DFT results

A free-standing 2D crystal of Sb$_{6}$SSe$_{4}$Te$_{4}$ was studied in GGA-PBEsol (remark: doubtful), where its ionization potential equals 5.26 eV. Within GGA-PBEsol, MnFe2Ni9 (Cmmm) (+1.5% biaxial strain in the (100) plane) is found to have a longest distance from Ni to its first shell of neighbours of 2.549 Å and a strain normal to the (100) plane of -0.955 %. Within MACE-MPA-0+D3(BJ) (machine-learned potential), cubic BaZrO3 (Pm-3m) is found to have a bulk modulus of 156 GPa. Within HSE03, a free-standing 2D crystal of NiClI (-0.5% in-plane biaxial strain) is found to have a largest spin moment on one atom of 1.525 μB. Within HSEsol, lead mercury sulfide (PbHgS$_{2}$) (No. 166) is found to have a theoretical band gap of 0.68 eV. Within RPBE, Ta2O5 (Pmm2) (+2% biaxial strain in the (001) plane) is found to have a hole mass (harmonic mean over directions) of 1.888 m_e. Within r²SCAN, intermetallic Pd$_{3}$Ag (No. 139) is found to have a volume of 15.5 Å³ per atom. Within DFT-LDA, SnSeTe (No. 164) is found to have a theoretical band gap of 0.00 eV. Within GGA-PBEsol, alpha-Ti (No. 194) (+0.5% isotropic strain within the (0001) plane) is found to have a lowest optical phonon at the zone centre (negative if imaginary) of 124.5 cm⁻¹. Ti2SnO6 (C2) was studied in GLLB-SC, where its theoretical band gap equals 6.28 eV. Within HSE06@PBE, calcium sulfide (CaS) (No. 225) (at the lattice parameters of SrS) is found to have a theoretical band gap of 3.91 eV. Experimentally, unstrained CaS (Fm-3m) has a band gap of 4.43 eV (roughly, an indirect gap between Γ and X, at an unstated temperature). Within r²SCAN, TiSiC$_{2}$ (No. 160) (+2% isotropic strain within the (0001) plane) is found to have a static dielectric constant of 18.0. Within DFT-LDA, Ag1 Li1 Zn2 (#225) is found to have a density of states within about 0.2 eV of the Fermi level of 0.255 states/eV per atom and a mean Fermi velocity of 12.45 10⁵ m/s. intermetallic CoZnSn$_{8}$ (No. 21) was studied in GGA-PBE, where its formation energy equals 0.01 eV per atom. Within GFN1-xTB (tight binding), Si$_{6}$CGe$_{5}$ (No. 156) (-3% isotropic strain within the (0001) plane) is found to have a volume of 20.1 Å³ per atom. Within GGA-PBEsol, vanadium hydride (VH$_{2}$) (No. 225) (at the lattice parameters of TiH$_{2}$) is found to have a bulk modulus of 99 GPa. cobalt aluminum oxide (Co$_{2}$AlO$_{4}$) (No. 227) was studied in GGA-PBEsol, where its net magnetic moment equals 1.00 μB per atom. Within GGA-PBE, Sn$_{2}$CGe (No. 115) is found to have a formation energy of 0.63 eV per atom. Al2 Lu1 O6 Y1 (#44) was studied in GGA-PBE, where its transverse speed of sound in a polycrystal equals 3.792 km/s and its elastic Debye temperature equals 577.8 K. intermetallic Pd$_{4}$Ni$_{3}$ (No. 166) was studied in GGA-PBE, where its net magnetic moment equals 0.50 μB per atom. cobalt nickel silicide (CoNi$_{4}$Si$_{10}$) (No. 71) was studied in WC (remark: doubtful: the average over energy may be far from the value at the Fermi level itself, and can even change the other way), where its density of states within about 0.4 eV of the Fermi level equals 0.219 states/eV per atom. TaCuAl10 (R-3) was studied in GGA-PBE, where its theoretical band gap equals 0.00 eV. platinum nickel germanide (PtNi$_{3}$Ge$_{4}$) (No. 123) (P = 5 GPa) was studied in GGA-PBEsol, where its lattice constant a equals 2.932 Å, its density equals 10.63 g/cm³, its mean distance to the nearest neighbour equals 2.537 Å, its shortest distance from Ge to its first shell of neighbours equals 2.499 Å, its longest distance from Ge to its first shell of neighbours equals 3.402 Å and its change in volume equals -2.993 %. Within GGA-PBEsol, nickel cobalt telluride (NiCo$_{2}$Te$_{4}$) (No. 227) is found to have a volume of 20.3 Å³ per atom.